First-principles data

hexagonal titanium diboride, at 8 GPa
functional: GGA-PBEsol
V/N: 8.1 Å3/atom
measured: TiB2 (P6/mmm) at ambient pressure: volume 8.55 Å³/atom (diffraction)

KLaSn2O6 in I-42m, -1.5% biaxial strain in the (001) plane
functional: GGA-PBEsol
V/N: 13.0 Å3/atom

MoTaTe4 in P-6m2
functional: rev-vdW-DF2
V/N: 26.1 Å3/atom

ScBi2FeO6 in R3, at 20 GPa
functional: CHGNet 0.3.0 (machine-learned potential)
V/N: 11.6 Å3/atom

Zn4InGaO7 in P6_3/mmc, -1.2% biaxial strain in the (0001) plane
functional: GGA-PBE
V/N: 12.2 Å3/atom

anti-Ruddlesden-Popper Ba4Sb2O in I4/mmm
functional: GGA-PBE
V/N: 36.8 Å3/atom
measured: volume 33.55 Å³/atom (diffraction)

K2PtSi2 in P-3m1
functional: GGA-PBE
V/N: 37.9 Å3/atom

zinc-blende aluminum arsenide in F-43m
functional: PET-OMAD-S (machine-learned potential)
V/N: 22.9 Å3/atom
measured: volume 22.67 Å³/atom (diffraction)

ZnFeNiO4 in Imma, +1% biaxial strain in the (100) plane
functional: GGA-PBE
V/N: 10.2 Å3/atom

ZnMnSb2 in P4/nmm
functional: PET-OMat-S (machine-learned potential)
remark: not the ground state
V/N: 21.6 Å3/atom

orthorhombic GeS in Pnma
functional: LDA
V/N: 19.5 Å3/atom
measured: volume 20.48 Å³/atom (diffraction)

MgZn5O6 in P31m, -1% biaxial strain in the (10-10) plane
functional: PET-OMAD-S (machine-learned potential)
V/N: 11.7 Å3/atom